Calculated properties

Ag2Se (space group #224), at a pressure of 1 GPa by PBE0@PBE => calculated band gap 3.39 eV [expt.: Ag2Se (β) at ambient pressure: band gap 0.07 eV]
MgO (space group #225) by HSE06 hybrid DFT => calculated band gap 6.20 eV [expt.: band gap 7.83 eV]
Ge2SbAsTe5 (space group #156), uniaxial strain ∥ [1-100]: -1.6% by HSE06@PBE (remark: doubtful: the step to a band edge, which was taken from another method's bands, may not hold here) => calculated band gap 0.30 eV
CrWMoO9 (space group #10) by DFT (PBEsol) => calculated band gap 0.00 eV
B1 HfC, (110) plane strained biaxially by -3% by AM05 => calculated band gap 0.00 eV
BiVC2 (space group #160) by PBE0 => calculated band gap 1.02 eV
CaF2-type NiSi2, (111) plane strained biaxially by +2% by PW91 => calculated band gap 0.00 eV
Sc4YN5 (space group #139), uniaxial strain ∥ [001]: -1% by DFT (PBE) => calculated band gap 0.00 eV
Ge3Si (space group #186) by DFT (PBEsol) => calculated band gap 0.16 eV
AgCuIn2 (space group #25) by DFT (PBEsol) => calculated band gap 0.00 eV
YInGaN3 (space group #44), lattice parameters set to YInAlN3 values by HSE06@PBE => calculated band gap 1.84 eV
Al3P2As (space group #9) by HSE06@PBE => calculated band gap 2.20 eV
PtNbS2Se2 (space group P3m1) by r²SCAN+D3(BJ)-ATM => calculated band gap 0.00 eV
HfZr3O8 (space group P-4m2) by GW (G0W0@PBE) => calculated band gap 5.65 eV
In6Ga6TeS2Se9 (space group P31m), +3.6% biaxial strain in the (0001) plane by HSE06@PBE (remark: doubtful: the gap is so narrow that the bands may be crossed or inverted) => calculated band gap 0.09 eV
LaYAl2O6 (space group P4/mmm) by GW (G0W0@PBE) => calculated band gap 4.54 eV
MgZn5O6 (space group #146) by PBE+D3(BJ) => calculated band gap 1.23 eV
Pb2ZnSe3 (space group #156) by HSE06@PBE => calculated band gap 1.05 eV
hexagonal ZnS, uniaxial strain ∥ [0001]: +0.75% by HSE06@PBE => calculated band gap 3.41 eV [expt.: unstrained ZnS (2H, P63mc): band gap 3.91 eV (2 K, gap at Gamma)]
InGaSeTe (space group #164), (0001) plane strained biaxially by -1% by PBE+D3(BJ) (remark: doubtful: the gap is so narrow that the bands may be crossed or inverted) => calculated band gap 0.03 eV
In3GaO6 (space group R3) by DFT (PBEsol) => calculated band gap 1.06 eV
Sn3Ge4SeTe6 (space group #8), (001) plane strained biaxially by -2% by TASK => calculated band gap 0.42 eV
WMoS4 (space group #12), at a pressure of 3 GPa by PBE+D3(BJ) => calculated band gap 0.62 eV [expt.: WMoS4 (alloy, P63/mmc) at ambient pressure: band gap 1.4 eV (photoluminescence at ambient conditions)]
SiC7 (space group #215) by HSE06 hybrid DFT => calculated band gap 4.13 eV
Na2WO4 (space group #227) by HSE06@PBE => calculated band gap 6.49 eV
FePtNi (space group #156), -1.5% biaxial strain parallel to (0001), zero out-of-plane strain by WC => calculated band gap 0.00 eV
CaSrSn2O6 (space group #123), at a pressure of 12 GPa by DFT-LDA => calculated band gap 2.68 eV
zinc blende SiGe, (001) plane strained biaxially by +1.6% by optB88-vdW => calculated band gap 0.47 eV [expt.: Si0.5Ge0.5 (alloy, amorphous): optical gap 1.45 eV (film, hydrogenated a-Si,Ge:H, about 50 at.% Ge, glow discharge, Tauc plot)]
MgSiAs2 (space group R-3m) by DFT (PBEsol) => calculated band gap 0.00 eV [expt.: MgSiAs2 (I-42d): optical gap 1.83 eV (at an unstated temperature)]
LiGaO2 (space group #166), lattice parameters set to LiInO2 values by mBJ => calculated band gap 4.22 eV [expt.: unstrained LiGaO2 (Pna21): band gap 5.2 eV]
cubic SrTiO3, (001) plane strained biaxially by +1.6% by DFT-LDA => calculated band gap 1.72 eV [expt.: unstrained SrTiO3 (cubic perovskite, Pm-3m): band gap 3.2 eV]
Sn4Ge4Se7Te (space group #6), uniaxial strain ∥ [100]: +2% by HSE06@PBE => calculated band gap 1.09 eV